compound, space group, system, method, remark, V/N [Å^3/atom], measured
Tl3VSe4, I-43m, -3% biaxial strain in the (001) plane, LDA, -, 26.1, -
GeO₄Ti, F4̄3m, at 6 GPa, GGA-PBEsol, -, 21.8, -
Mn₂O₇Y₂, Fd3̄m, no spin, GGA-PBEsol, -, 10.7, "Mn2O7Y2 (Fd-3m): volume 11.06 Å³/atom (298 K, diffraction)"
AlN₂Sc, P3̄m1, -, GGA-PBEsol, -, 9.8, -
cerussite (lead(II) carbonate), -, +2% biaxial strain in the (001) plane, GGA-PBE, -, 14.4, unstrained PbCO3 (Pnma): volume 13.54 Å³/atom (diffraction)
silver tetrafluoroaurate, I4/mcm, -2% biaxial strain in the (001) plane, GGA-PBEsol, -, 14.3, unstrained AgAuF4 (I4/mcm): volume 15.12 Å³/atom (diffraction)
Fe₂Ni₃Pd₂Ru, Pmm2, +0.75% biaxial strain in the (010) plane, PET-OMat-S (machine-learned potential), -, 12.8, -
As₄GaIn₃, Pmm2, -, GGA-PBE, doubtful: the cell isn't fully relaxed, 28.3, -
TaTiW, Imma, -1.2% uniaxial strain along [001], SevenNet-l3i5 (machine-learned potential), -, 17.0, -
MgZnSi, P-6m2, -, GGA-PBE, -, 17.8, -
GeO₁₆TiZr₆, C2, -1.2% biaxial strain in the (001) plane, SevenNet-l3i5+D3(BJ) (machine-learned potential), -, 11.2, -
LaAl4, I4/mmm, -, GGA-PBE, -, 21.3, -